Cu4Ti3 (space group No. 139) / DFT-r2SCAN (remark: the magnetic order is undecided) / maximum on-site magnetic moment: 0.38 Bohr magnetons / net magnetization: 0.00 T / unsigned degree of spin polarisation at EF: 0.00 % / energy change from FM to the most stable non-FM ordering: -2 meV per magnetic atom; vs experimental value: ordered moment 0.17 μB (single crystal, for Ti, 5 K, single-crystal neutron diffraction)
ferroelectric LiNbO3 (space group R3c) / r2SCAN+rVV10 / volumetric mass density: 4.70 g cm⁻³ / energy above the convex hull of competing phases: -27 meV atom⁻¹ / atomisation energy per atom: 6.22 eV per atom; vs experimental value: density 4.64 g/cm³ (trigonal 3m, single crystal)
LiB (space group P63/mmc) / DFT-r2SCAN / magnetic moment: 0.00 Bohr magnetons per atom
cubic BaSnO3 (space group Pm-3m) / QSGW with the vertex / Eg (QSGW with vertex corrections): 3.71 eV / lowest direct QP bandgap (QSGW incl. vertex correction): 4.11 eV; vs experimental value: band gap 3.1 eV (perovskite), smallest direct gap 3.57 eV (cubic perovskite, single crystal, 300 K, STEM-EELS)
pyrite IrO2 / r2SCAN+rVV10 / atomic volume: 9.6 Å3/atom; vs experimental value: IrO2 (P42/mnm): volume 10.68 Å³/atom (diffraction)
ClNSi (space group No. 29) / G0W0@r2SCAN / calculated direct–fundamental quasiparticle gap difference (G₀W₀, electron–hole interaction neglected): 0.00 eV
(010) AuLa3N surface (space group No. 62) / DFT-r2SCAN / specific surface energy: 0.86 J m-2
(110) trirutile O6Ta2V surface / DFT-r2SCAN / r2SCAN E_ads(H2, molecular): -0.31 eV
AgMg2AlTe4 (space group I-42m) / DFT-HSE06 / calculated Eg: 2.68 eV
(031) NiY3 surface (space group No. 62) / DFT-r2SCAN / work function Φ: 3.38 eV
BeCdP4Si2 (space group No. 82) / DFT-r2SCAN / high-frequency dielectric constant ε∞ (r2SCAN): 9.39
Ta7Nb8IrC16 (space group P-1), (100) surface / DFT-r2SCAN / specific surface energy: 1.90 J m-2
AlAuZr (space group No. 186) / DFT-r2SCAN / heat of formation: -0.70 eV per atom
Ba5O21Y8Zn4 (space group No. 87) / r2SCAN+rVV10 / bulk elastic modulus: 136 GPa
Au3Ba8O16Sr2W (space group No. 115) / DFT-r2SCAN (remark: the magnetic order is undecided) / maximum on-site magnetic moment: 0.42 Bohr magnetons / net magnetization: 0.02 T / energy change from FM to the most stable non-FM ordering: -3 meV per magnetic atom
CoCu15La16Sb32 (space group No. 121) / r2SCAN+rVV10 / volumetric mass density: 7.47 g cm⁻³ / energy above the convex hull of competing phases: 7 meV atom⁻¹ / atomisation energy per atom: 4.34 eV per atom / N(EF): 0.33 per eV per atom
Fe15Ir (space group No. 221), fluorine interstitial / DFT-r2SCAN / relaxation volume Ω_rel of an interstitial fluorine atom: 16.7 Å³ / M_tot(host cell + one F atom) − M_tot(host cell): 1.9 Bohr magnetons
(123) Ta6TiW5 surface (space group No. 71) / r2SCAN+rVV10 / specific surface energy: 3.23 J m-2
LiAlGeSe4 (space group I-4) / r2SCAN+rVV10 / atomic volume: 24.3 Å3/atom
Pd15WSe32 (space group P-1) / DFT-r2SCAN / shear modulus G: 28 GPa / Young modulus: 72 GPa
AgBaLaTe3 (space group No. 62) / r2SCAN+rVV10 / bulk elastic modulus: 35 GPa
AuLi14Mg (space group No. 38) / r2SCAN+rVV10 / elongation of the equilibrium crystal shape: 1.01 / flatness of the minimum-surface-energy crystal shape: 1.013 / area fraction of the dominant facet family in the Wulff shape: 22 % / ⟨γ⟩_Wulff: 0.58 J m-2 / formation energy E_f of 5 nm NPs: 0.008 eV per atom / Wulff crystal sphericity: 0.97
CaO3Sn (space group No. 62) / r2SCAN+U (on a learned potential's structures, which DFT didn't relax again where its forces were small, with any size correction from that potential's own relaxations) / Em (O vacancy, 3D): 0.82 eV
CaO5Ti2 (space group No. 59) / r2SCANh / heat of formation: -3.42 eV per atom
InSc (space group No. 141) / DFT-r2SCAN / magnetic moment: 0.00 Bohr magnetons per atom
HfBeSi (space group P63/mmc) / DFT-r2SCAN / volumetric mass density: 8.52 g cm⁻³ / energy above the convex hull of competing phases: -89 meV atom⁻¹ / atomisation energy per atom: 5.63 eV per atom / N(EF): 0.12 per eV per atom
OZr4 (space group No. 148) / DFT-PBEsol / magnetic moment: 0.00 Bohr magnetons per atom
AuHoIn (space group No. 189) / DFT-PBEsol (remark: 4f levels left out) / calculated Eg: 0.00 eV
LiCuIn4 (space group I4/mcm), (211) surface / DFT-r2SCAN / work function Φ: 3.71 eV
LaPd3Sb2 (space group C2/m), (11-3) surface / RPBE (remark: on (11−3), next to La and Pd) / DFT-RPBE O2 dissociation barrier relative to the adsorbed molecule: 0.207 eV
Se3Y2 (space group No. 70) / DFT-r2SCAN / volumetric mass density: 4.73 g cm⁻³ / energy above the convex hull of competing phases: -94 meV atom⁻¹ / atomisation energy per atom: 5.36 eV per atom; vs experimental value: density 5.13 g/cm³
P2S6SbTl (space group No. 4) / r2SCAN+rVV10 / volumetric mass density: 3.98 g cm⁻³ / energy above the convex hull of competing phases: -21 meV atom⁻¹ / atomisation energy per atom: 3.46 eV per atom